At the DFT (PBEsol) level, Cd3 Mg1 S6 Zn2 [P3m1] shows a volume of 22.5 Å³/atom. According to MACE-MPA-0+D3(BJ) (machine-learned potential), HBr phase III [Cmc2_1] (-1.2% biaxial strain parallel to (001)) (remark: doubtful: it relaxed to a cell whose proportions differ from the given one's by over 8%) has a volume of 23.5 Å³/atom. Measurements on unstrained HBr (Cmc21) find a volume of 23.36 Å³/atom (diffraction). At the r2SCAN meta-GGA level, Cu1 Ir7 [Fm-3m] (-3% biaxial strain parallel to (001)) shows a volume of 13.6 Å³/atom. According to PET-MAD-S 1.6 (machine-learned potential), Ca1 Ge1 Hg1 [P6_3/mmc] has a volume of 24.4 Å³/atom. According to rVV10, C10H12As2 [P-1] has a volume of 10.6 Å³/atom. According to r2SCAN meta-GGA, CsTmS2 [P63/mmc] has a volume of 28.5 Å³/atom. At the r2SCAN+rVV10 level, Co4 Ta5 W1 [P4/mmm] shows a volume of 14.4 Å³/atom. At the DFT (PBEsol) level, Co2 Hf3 Si4 [C2/m] shows a volume of 14.6 Å³/atom. According to MACE-MPA-0 (machine-learned potential), Mo1 Nb6 Pd1 [Cmmm] (under 3 GPa pressure) has a volume of 17.2 Å³/atom. According to DFT-LDA, FeGe2C6P6 [P-31m] has a volume of 17.8 Å³/atom. At the DFT (PBEsol) level, Mn4 Se8 Sn1 [R-3m] (alternating spin-up and spin-down (10-10) planes) shows a volume of 22.9 Å³/atom. At the MACE-MPA-0 (machine-learned potential) level, B2 Ir3 Pu1 [P6/mmm] shows a volume of 13.6 Å³/atom. According to DFT (PBEsol), Nb1 Pt1 [P4/nmm] has a volume of 16.4 Å³/atom. At the DFT (PBEsol) level, In2 Ni1 Pd1 [Pmmm] (P4/mmm configuration) shows a volume of 16.1 Å³/atom. At the r2SCAN+SOC level, B1 N3 Zr4 [Pm-3m] (under 4 GPa pressure) shows a volume of 12.4 Å³/atom. At the DFT (PBEsol) level, Ni6ZnCd [P-6m2] shows a volume of 11.7 Å³/atom. According to r2SCAN meta-GGA, VInO3 [P63/mmc] has a volume of 12.3 Å³/atom. At the r2SCAN meta-GGA level, Se3 Si1 Yb4 [P2/c] shows a volume of 24.8 Å³/atom. According to r2SCAN meta-GGA, Al3 As4 In4 P3 [R3m] (under 1.5 GPa pressure) has a volume of 24.3 Å³/atom. According to r2SCAN meta-GGA, Ge1 Mn3 [Pm-3m] (remark: doubtful) has a volume of 13.6 Å³/atom. At the SOGGA11 level, Co3 Pt5 [Cmmm] (non-spin-polarized) shows a volume of 13.7 Å³/atom. At the r2SCAN+rVV10 level, Ca1 Cu3 Te4 [P-43m] shows a volume of 25.5 Å³/atom. At the PET-OMat-S (machine-learned potential) level, Br4 Cl1 In1 K2 [I4mm] shows a volume of 38.1 Å³/atom. At the MS1 level, CaSO [Imm2] shows a volume of 18.7 Å³/atom. According to r2SCAN meta-GGA, Bi1 Cu2 H4 S2 Sb1 [Amm2] has a volume of 16.5 Å³/atom. According to DFT (PBEsol), LiLaAu2Zn2 [C2/m] (remark: doubtful: it relaxed to a cell whose proportions differ from the given one's by over 8%) has a volume of 19.2 Å³/atom. According to HSE06 hybrid DFT, ordered HfSi1.25Ge0.75 [Cm] has a volume of 16.8 Å³/atom. At the DFT (PBEsol) level, Pb7 Se3 Te4 [R-3m] (ordered R-3m structure with 14% unlike-atom pairs) shows a volume of 31.2 Å³/atom. At the HSE06 hybrid DFT level, Li2MgI4 [Cmmm] shows a volume of 30.8 Å³/atom. According to N12, Ta2TiSiC4 [P3m1] (+2% biaxial strain in the (10-10) plane) has a volume of 12.7 Å³/atom. At the MACE-MPA-0 (machine-learned potential) level, Ba2 O1 Te1 [P4/nmm] shows a volume of 33.2 Å³/atom. In experiments on Ba2 O1 Te1 (P4/nmm), the volume is 31.49 Å³/atom (200 K, diffraction). At the r2SCAN meta-GGA level, Al3 Cr1 Si2 Zr3 [P-62m] shows a volume of 17.0 Å³/atom.